Calculated properties

DFT-r2SCAN gives bismuth (Bi) [Pnma, no. 62] (remark: doubtful) a volume of 34.5 Å³/atom. Experiment gives Bi (R-3m) a volume of 35.07 Å³/atom (78 K, diffraction).
WC predicts that NaAgMnH<sub>6</sub> [F-43m, no. 216] has a volume of 8.8 Å³/atom.
DFT-PBEsol gives Fe2Cu4InGa [P4/mmm] a volume of 12.8 Å³/atom.
DFT-r2SCAN gives Hg<sub>2</sub>MnPN<sub>4</sub> [Fmm2, no. 42] a volume of 12.9 Å³/atom.
MACE-MPA-0 (machine-learned potential) gives RbReO<sub>3</sub>Cl [P2<sub>1</sub>/m, no. 11] (remark: doubtful: it relaxed to a cell whose proportions differ from the given one's by over 8%) a volume of 23.3 Å³/atom.
DFT-r2SCAN gives ZrTi2N3 [I4/mmm] a volume of 10.5 Å³/atom.
PET-MAD-S 1.6 (machine-learned potential) gives Ag5InF8 [C2/m] (remark: doubtful: it relaxed to a cell whose proportions differ from the given one's by over 8%) a volume of 15.6 Å³/atom.
PET-OMat-S (machine-learned potential) gives YbPt [Pm-3m, no. 221] (+2.4% (111) biaxial strain) a volume of 20.8 Å³/atom. Measurements on unstrained YbPt (Pnma) find a volume of 20.63 Å³/atom (diffraction).
DFT-PBEsol predicts that In<sub>7</sub>Te [Fm-3m, no. 225] (under uniaxial strain of -1.5% in the [110] direction) (remark: doubtful: the k-mesh, or the interpolation on it, may be too coarse) has a volume of 26.5 Å³/atom.
PET-OMat-S (machine-learned potential) predicts that Mn<sub>2</sub>Pb<sub>3</sub>Se<sub>3</sub>Te<sub>2</sub> [R-3m, no. 166] has a volume of 27.7 Å³/atom.
MACE-MPA-0 (machine-learned potential) gives CrCd<sub>3</sub> [Pm-3m, no. 221] (remark: not the ground state) a volume of 20.4 Å³/atom.
DFT-HSE06 gives Ti<sub>3</sub>GaN<sub>2</sub> [P6<sub>3</sub>/mmc, no. 194] a volume of 11.6 Å³/atom.